{"compound": "YThSbTe", "space_group": "R3m", "method": "r2SCAN", "mean atomic volume [A^3/atom]": 30.9}
{"compound": "LiN", "space_group": "No. 71", "method": "r2SCAN", "mean atomic volume [A^3/atom]": 9.0}
{"compound": "BaSrTh2O6", "space_group": "No. 26", "method": "r2SCAN", "mean atomic volume [A^3/atom]": 17.6}
{"compound": "KNaAl2O(BO3)2", "space_group": "No. 5", "method": "r2SCAN", "mean atomic volume [A^3/atom]": 13.1}
{"compound": "Sr5Au2O8", "space_group": "No. 139", "method": "r2SCAN", "mean atomic volume [A^3/atom]": 15.0, "measured": "Sr5Au2O8 (F222): volume 14.97 Å³/atom (diffraction)"}
{"compound": "Li2IrSn", "space_group": "No. 216", "method": "PBEsol", "mean atomic volume [A^3/atom]": 15.0}
{"compound": "RbTaO3", "space_group": "No. 99", "method": "r2SCAN", "mean atomic volume [A^3/atom]": 16.2, "measured": "RbTaO3 (C2/m): volume 16.53 Å³/atom (diffraction)"}
{"compound": "Mo6IrSi", "space_group": "No. 200", "method": "r2SCAN", "mean atomic volume [A^3/atom]": 15.0}
{"compound": "W2B3", "space_group": "No. 63", "method": "r2SCAN", "mean atomic volume [A^3/atom]": 9.4}
{"compound": "LiClF2", "space_group": "No. 15", "method": "r2SCAN+rVV10", "mean atomic volume [A^3/atom]": 14.0}
{"compound": "LaLuO2Te", "space_group": "No. 129", "method": "r2SCAN+rVV10", "mean atomic volume [A^3/atom]": 19.9}
{"compound": "FeRhBe2", "space_group": "No. 225", "method": "r2SCAN", "mean atomic volume [A^3/atom]": 10.2}
{"compound": "NaAl2Si2", "space_group": "No. 164", "method": "r2SCAN+rVV10", "mean atomic volume [A^3/atom]": 21.2}
{"compound": "LiCdInS2", "space_group": "No. 160", "method": "PBEsol", "mean atomic volume [A^3/atom]": 21.4}
{"compound": "Sc2MoB6", "space_group": "No. 191", "method": "PBEsol", "mean atomic volume [A^3/atom]": 9.1}
{"compound": "NaCu2Ge", "space_group": "No. 166", "method": "PBE", "mean atomic volume [A^3/atom]": 20.0}
{"compound": "CuIn2S3I", "space_group": "No. 8", "method": "r2SCAN+rVV10", "mean atomic volume [A^3/atom]": 25.4}
{"compound": "Cu3AsS4", "space_group": "No. 31", "method": "r2SCAN+rVV10", "mean atomic volume [A^3/atom]": 17.9, "measured": "volume 18.37 Å³/atom (diffraction)"}
{"compound": "Cu2Al3", "space_group": "No. 164", "method": "r2SCAN", "mean atomic volume [A^3/atom]": 14.5}
{"compound": "SmVO4", "space_group": "No. 88", "method": "PBEsol", "mean atomic volume [A^3/atom]": 12.2, "measured": "SmVO4 (I41/amd): volume 13.89 Å³/atom (diffraction)"}
{"compound": "Na2LiGa3I12", "space_group": "No. 19", "method": "r2SCAN+rVV10", "mean atomic volume [A^3/atom]": 38.4}
{"compound": "Tl2MgSe2", "space_group": "No. 115", "method": "r2SCAN+rVV10", "mean atomic volume [A^3/atom]": 28.0}
{"compound": "Cs4PdAu2H12", "space_group": "P4/mmm", "method": "r2SCAN+rVV10", "mean atomic volume [A^3/atom]": 18.6}
{"compound": "Na2CoNiGe2", "space_group": "No. 115", "method": "r2SCAN", "mean atomic volume [A^3/atom]": 18.2}